| Formula | Symmetry | System | Method | Remark | Theoretical energy gap [eV] | measured |
|---|---|---|---|---|---|---|
| TaNb2Mo7W | Cm | - | hybrid DFT (HSE06) | - | 0.00 | - |
| Ca4Ga2Al | R-3m | - | PBEsol+D3(BJ) | - | 0.00 | - |
| YMn4Si2 | Cmmm | - | HISS | - | 0.00 | - |
| La2PAs | R-3m | (11-20) surface, 8.5 Å film | hybrid DFT (HSE06) | - | 0.67 | - |
| NiCu3 | P-6m2 | (11-20) surface, 7.5 Å film | DFT-PBEsol | - | 0.00 | bulk Cu0.75Ni0.25 (alloy, Fm-3m): band gap = 0 eV (metallic, no gap) |
| Ge3O4 | - | (010)-oriented slab, about 12 Å thick, with Se for the outermost O | hybrid DFT (HSE06) | - | 0.00 | - |
| Sc2Ni6Si | - | (100)-oriented slab, about 8 Å thick (on the ordered crystal's own axes), with Pt for the outermost Ni | GAM | - | 0.00 | - |
| V5Ru2 | C2/m | (100) surface, 9.3 Å film | hybrid DFT (HSE06) | - | 0.00 | - |
| NbZnGa | P4/nmm | (001) face, 13.6 Å film | HISS | - | 0.00 | - |
| MgCu2Se2 | R-3m | (11-20) face, 15.7 Å film | PBEsol+D3 | - | 0.64 | - |
| Cr2TiHf2N5 | Imm2 | - | v2-sregTM | - | 0.00 | - |
| elemental rhodium (Rh) | R-3m | (0001) face, 13.1 Å film | rMS-RPBEl | - | 0.00 | bulk Rh (Fm-3m): band gap = 0 eV (a metal, no gap) |
| CuGe2As3 | Cc | (010) surface, 17.8 Å film | DFT-PBEsol | - | 0.00 | - |
| MnCr2TeO8 | Cmmm | (010) face, 9.6 Å film | hybrid DFT (HSE06) | not the ground state; doubtful | 0.63 | - |
| Ca2LaBiO6 | R-3 | - | hybrid DFT (HSE06) | - | 4.06 | - |
| ZrTiC2 | R-3m | (11-20) face, 9.5 Å film | hybrid DFT (HSE06) | - | 0.00 | - |
| Ba2CdP2 | Cmc21 | (110) face, 12.9 Å film | hybrid DFT (HSE06) | - | 1.28 | - |
| Zr2NbCN2 | P-3m1 | (11-20) face, 9.6 Å film | DFT-PBEsol | - | 0.00 | - |
| Au4InSn2 | Pbam | (010) surface, 5.2 Å film | hybrid DFT (HSE06) | - | 0.00 | - |
| marcasite-type platinum dibismuthide | - | (001) face, 10.4 Å film | hybrid DFT (HSE06) | - | 0.00 | bulk PtBi2 (β, Pa-3): band gap = 0 eV (a metal, no gap) |
| LaRh2P2 | P4/nmm | - | r2SCAN+SOC | - | 0.00 | - |
| tripotassium orthovanadate (K3VO4) | I-42m | (100) face, 5.6 Å film | hybrid DFT (HSE06) | - | 3.86 | - |
| Mg3AuZn2 | P4/mmm | (110) face, 7.0 Å film | hybrid DFT (HSE06) | - | 0.00 | - |
| SrPt2Si | P6222 | - | HSE12s | - | 0.00 | - |